First-principles data

With GGA-PBEsol, we obtain for Na3BrI2 (space group I4/mmm) a static dielectric constant κ of 8.4.
Calculations on ordered HgS0.75Te0.25 (space group Pmn21) with SOGGA yield a ΔHf of -0.14 eV per atom.
With LDA, we obtain for AlSiCN (space group P3m1) ((11-20) biaxial strain, ε = +3%) a cell volume per atom of 10.6 Å^3/atom.
With GGA-PBEsol, we obtain for SrNi2Si2N (space group I4/mmm) (uniaxially strained by +1% along [100]) a cell volume per atom of 14.3 Å^3/atom.
With HSE06, we obtain for Au2HgSiTe4 (space group I-42m) a cell volume per atom of 30.8 Å^3/atom.
Calculations on Y2In2Se3S3 (space group Cm) with rVV10 yield a cell volume per atom of 27.7 Å^3/atom.
Calculations on ordered ZnSe0.75Te0.25 (space group I-42m) with LDA yield a hole eff. mass (directional harmonic avg.) of 0.189 m₀.
Calculations on CdSiF6 (space group R-3) with evGW@r2SCAN yield a calculated minimum direct energy gap of 10.92 eV.
With DD-RSH-CAM, we obtain for TiNBr (space group R-3m) (-3% uniaxial strain along [11-20]) a calculated energy gap of 1.74 eV.
Calculations on IrSn2 (space group Fm-3m) with HSE06 yield a cell volume per atom of 21.2 Å^3/atom. Measurements on IrSn2 (Fm-3m) find a volume of 21.22 Å³/atom (diffraction).
With AM05, we obtain for ordered Sn0.5Ge0.5O2 (space group P21/c) an energy relative to the composition-weighted average of SnO2 and GeO2 in their Pa-3 forms of -2.327 meV/atom.
With PET-MAD-S 1.6 (machine-learned potential), we obtain for Pb5SnTe6 (space group P-3m1) a modulus of rigidity (Hill average) of 20.34 GPa, a modulus of elasticity (Hill average) of 51.87 GPa, a second-order elastic constant C11 of 64.83 GPa, a second-order elastic constant C12 of 18.46 GPa, a second-order elastic constant C13 of 31.82 GPa and a second-order elastic constant C33 of 52.17 GPa.